Calculated properties

Calculations on NaSi3BO8 (space group P-1) with DFT-r2SCAN yield a volume of 11 Å3/atom. When it is measured, the volume is 11.33 Å³/atom (diffraction).
With r²SCAN+rVV10, we obtain for MgZn4Te5 (space group P3m1) a volume of 29 Å3/atom.
With DFT-r2SCAN, we obtain for NaPO3NH3 (space group P63) a volume of 10 Å3/atom.
Calculations on SrVP2O8 (space group C2/m, No. 12) with r²SCAN+U yield a volume of 13 Å3/atom.
With DFT-r2SCAN, we obtain for HgCuBa2O4 (space group P4/mmm, No. 123) a volume of 18 Å3/atom.
With r²SCAN+U, we obtain for Ni2Sr3O6 (space group R-3c, No. 167) a volume of 13 Å3/atom.
Calculations on MgEu2H6 (space group P-3m1, No. 164) with DFT-r2SCAN yield a volume of 11 Å3/atom.
With DFT-r2SCAN, we obtain for CaK3HP2O8 (space group C2/m, No. 12) a volume of 14 Å3/atom.
With DFT-r2SCAN, we obtain for pyrochlore-type In2Pd2O7 a volume of 11 Å3/atom.
Calculations on InCoLa3S7 (space group P63, No. 173) with DFT-r2SCAN yield a volume of 24 Å3/atom. As measured, it has a volume of 23.24 Å³/atom (173 K, diffraction).
With r²SCAN+rVV10, we obtain for VCsS2 (space group C2/c, No. 15) a volume of 29 Å3/atom.
With r²SCAN+rVV10, we obtain for NbAgCs2S4 (space group Fddd, No. 70) a volume of 32 Å3/atom. As measured, NbAgCs2S4 (Fddd) has a volume of 32.21 Å³/atom (diffraction).
Calculations on Mo2V2O11 (space group R-3m, No. 166) with r²SCAN+rVV10 yield a volume of 14 Å3/atom.
With r²SCAN+U, we obtain for Sn2FeZnO6 (space group P1, No. 1) a volume of 12 Å3/atom.
With DFT-r2SCAN, we obtain for Nb3NiSe6 (space group P6322, No. 182) a volume of 20 Å3/atom.
With DFT-r2SCAN, we obtain for Li2B3O4F3 (space group P212121, No. 19) a volume of 11 Å3/atom.
Calculations on LuRbO2 (space group R-3m, No. 166) with DFT-r2SCAN yield a volume of 16 Å3/atom. In experiments on it, the volume is 15.98 Å³/atom (diffraction).
With DFT-r2SCAN, we obtain for HfAs2 (space group Pnma, No. 62) a volume of 19 Å3/atom.
With r²SCAN+rVV10, we obtain for Cd2SnGeAs4 (space group I-4) a volume of 26 Å3/atom.
Calculations on Cd3BeS4 (space group P-43m) with DFT-r2SCAN yield a volume of 22 Å3/atom.
Calculations on Ti2Si2O7 (space group C2/m, No. 12) with r²SCAN+U yield a volume of 11 Å3/atom.
Calculations on PaAs2 (space group P4/nmm, No. 129) with DFT-r2SCAN yield a volume of 22 Å3/atom. Experiment gives it a volume of 21.33 Å³/atom (diffraction).
Calculations on Suzuki phase MgLi6Br8 with DFT-r2SCAN yield a volume of 22 Å3/atom.
With r²SCAN+rVV10, we obtain for YCl3 (space group C2/m, No. 12) a volume of 30 Å3/atom. In experiments on it, the volume is 31.05 Å³/atom (diffraction).
With DFT-r2SCAN, we obtain for beta1-ThK2F6 a volume of 16 Å3/atom.
With DFT-r2SCAN, we obtain for cubic TaBiBa2O6 (space group Fm-3m, No. 225) a volume of 16 Å3/atom.
Calculations on PbSbF7 (space group P-1, No. 2) with r²SCAN+rVV10 yield a volume of 14 Å3/atom.
With r²SCAN+U, we obtain for MoNbO4 (space group Cmmm, No. 65) a volume of 12 Å3/atom.
With DFT-r2SCAN, we obtain for VMg2BiO6 (space group Cmcm, No. 63) a volume of 13 Å3/atom.
Calculations on BiSc3(BO3)4 (space group R32) with DFT-r2SCAN yield a volume of 11 Å3/atom.
With r²SCAN+rVV10, we obtain for In(TeO3)F (space group P21/c) a volume of 14 Å3/atom. When it is measured, the volume is 14.35 Å³/atom (293 K, diffraction).
Calculations on InSc2 (space group P63/mmc, No. 194) with DFT-r2SCAN yield a volume of 23 Å3/atom.